wurtzite-derived zinc antimony nitride (Cmc2$_{1}$, orthorhombic) | HSE | calculated lowest direct bandgap: 1.61 eV | density: 6.30 g/cm^3 | formation energy ΔE$_{cp}$ relative to the most competing phases: 165 meV atom⁻¹; vs measured: Zn2SbN3 (alloy, P63mc): band gap 1.55 eV (film, 4.25 K, near-band-edge photoluminescence)
CuTi$_{2}$O$_{5}$ (C2/c, monoclinic) | r2SCAN+U | E$_{f}$: -2.6 eV atom⁻¹
Hg3S2F2 (I213) | HSE | calculated lowest direct bandgap: 3.38 eV
K$_{4}$BeP$_{2}$ (R$\bar{3}$m, rhombohedral) | r²SCAN | density: 1.68 g/cm^3 | formation energy ΔE$_{cp}$ relative to the most competing phases: -79 meV atom⁻¹ | atomisation energy per atom: 2.52 eV atom⁻¹
Cs$_{2}$RuH$_{6}$Te (Imm2, orthorhombic) | r²SCAN | density: 4.18 g/cm^3 | formation energy ΔE$_{cp}$ relative to the most competing phases: 76 meV atom⁻¹ | atomisation energy per atom: 2.69 eV atom⁻¹
TlSnS$_{2}$ (P$\bar{3}$m1, trigonal) | GGA-PBEsol | ω$_{ln}$: 9.7 meV | London magnetic penetration depth of the defect-free crystal: 77 nm | ξ$_{0}$ (clean limit): 29 nm | spread of SC gap Δ(k) over the FS: 31 % | electron–phonon coupling constant times mean square phonon energy: 216 meV²
RbKPtC$_{2}$ (P$\bar{3}$m1, trigonal) | r2SCAN+rVV10 | magnetization M: 0.0 μB per atom
Nb$_{3}$Co$_{3}$Be$_{2}$P (P$\bar{6}$, hexagonal) | r²SCAN | E$_{f}$: -0.5 eV atom⁻¹
GdHSe (P$\bar{6}$m2, hexagonal) | GGA-PBE | density: 7.60 g/cm^3 | formation energy ΔE$_{cp}$ relative to the most competing phases: -131 meV atom⁻¹ | atomisation energy per atom: 4.31 eV atom⁻¹
Rb2PdI5 (C2/m) | r2SCAN+rVV10 | cell volume per atom: 41 Å3/atom
CsNiF$_{6}$ (R$\bar{3}$, rhombohedral) | r2SCAN+U | magnetization M: 0.1 μB per atom
KNiFeF6 (Pmmm), element: Fe | r2SCAN+U+V | mean U_LR (r2SCAN): 4.33 eV | average intersite interaction V with the ligands from r2SCAN linear-response theory: 0.96 eV
RhRu(PO$_{4}$)$_{2}$ (C2/m, monoclinic) | r²SCAN (remark: the magnetic order is undecided) | site magnetic moment (max.): 0.61 μ_B | saturation magnetic polarisation J$_{s}$: 0.09 T | magnetic energy difference ΔE = E$_{other}$ − E$_{FM}$ (lowest-energy other order): 0.0 meV per magnetic atom
TlAuS2 (P4/mbm) | HSE | HSE06 band gap: 0.31 eV
potassium lutetium sulfide (P6$_{3}$/mmc, hexagonal) | r²SCAN | E$_{f}$: -2.1 eV atom⁻¹
FeRuO$_{4}$ (P2$_{1}$/c, monoclinic) | r2SCAN+U | K$_{0}$: 212 GPa
K$_{2}$AgSbS$_{4}$ (I$\bar{4}$, tetragonal) | r²SCAN | magnetization M: 0.0 μB per atom
SrBi$_{2}$Se$_{2}$S$_{2}$ (R$\bar{3}$m, rhombohedral) | HSE06+D3 | calculated energy gap: 1.2 eV
Ra$_{2}$AuP (R$\bar{3}$m, rhombohedral) | r²SCAN | E$_{f}$: -0.9 eV atom⁻¹
SrHgTi2O6 (Immm) | GGA-PBE | magnetization M: 0.0 μB per atom
RaOs2O6 (P41212) | r²SCAN | density: 9.15 g/cm^3 | formation energy ΔE$_{cp}$ relative to the most competing phases: 18 meV atom⁻¹ | atomisation energy per atom: 5.51 eV atom⁻¹
La$_{3}$Eu$_{2}$Pb$_{3}$ (P6$_{3}$/mcm, hexagonal) | r²SCAN | cell volume per atom: 36 Å3/atom
Mg$_{5}$(OH)$_{10}$·18H$_{2}$O (P1, triclinic) | r2SCAN+rVV10 | cell volume per atom: 7 Å3/atom
CaYbZn$_{2}$In$_{2}$ (P$\bar{3}$m1, trigonal) | r²SCAN | shear elastic modulus: 36.4 GPa | modulus of elasticity: 87 GPa